Calculated properties

Crystal	Symmetry	System	Functional	Calculated band gap [eV]	lab value
platinum telluride (PtTe2)	C2/m	2D sheet, N = 2 layers	GAM	0.00	PtTe2 (1T monolayer, P-3m1): band gap = 0.51 eV (monolayer, film, scanning tunneling spectroscopy)